First-principles data

## In2 La1 O6 Y1 in Pmn21
SevenNet-0 (machine-learned potential) results
volume: 14 Å³/atom

## TaRuAu in I4mm
HSE06 results
volume: 16 Å³/atom

## N9 Sb1 in R-3, under 2 GPa pressure
HSE06+D3(BJ) results
volume: 13 Å³/atom

## ordered PtSi0.75Ge0.25 in Pm
optB88-vdW results
volume: 16 Å³/atom

## Ga1 In2 N4 Sc1 in Cm, under biaxial strain of -1% in the (100) plane
MACE-MPA-0 (machine-learned potential) results
volume: 12 Å³/atom

## Ni1 Ti2 in I4/mmm, under biaxial strain of -1.2% in the (001) plane
PBEsol results
volume: 14 Å³/atom
experiment: unstrained Ni1 Ti2 (Fd-3m): volume = 15.11 Å³/atom (diffraction)

## In1 Zr8 in I4/mmm
r2SCAN results
volume: 23 Å³/atom

## ScZrTi2P2 in I4mm
PBEsol results
volume: 16 Å³/atom

## Zr3TiBi2P2 in P3m1
HSE06 results
volume: 21 Å³/atom

## Ag1 O2 Rb5 Te1 in P4/mmm
PBEsol results
volume: 33 Å³/atom

## As1 Ga1 Mg2 N4 in Pmn21
PET-MAD-S 1.6 (machine-learned potential) results
volume: 12 Å³/atom

## 1T-niobium disulphide
HSE06+D3(BJ) results
volume: 18 Å³/atom